[rVV10] FeSi-type RuSi [P213], -1.5% uniaxial strain along [001]: computed direct band gap = 0.325 eV [experiment: unstrained RuSi (P213): band gap = 0.26 eV (electrical transport)]
[GW (G0W0 from r2SCAN)] Al₆PAs₅ [P4̄m2], P = 1 GPa: computed direct band gap = 2.221 eV
[r²SCAN] Ag₂RbPS₄ [I4̄2m]: computed direct band gap = 2.174 eV
[HSE06] In4PSb3 [Amm2], on the lattice of Ga4PSb3 (remark: doubtful: the cells may differ in a second way, such as a distortion that only some of them made, so their differences needn't come from the stated change): computed direct band gap = 0.686 eV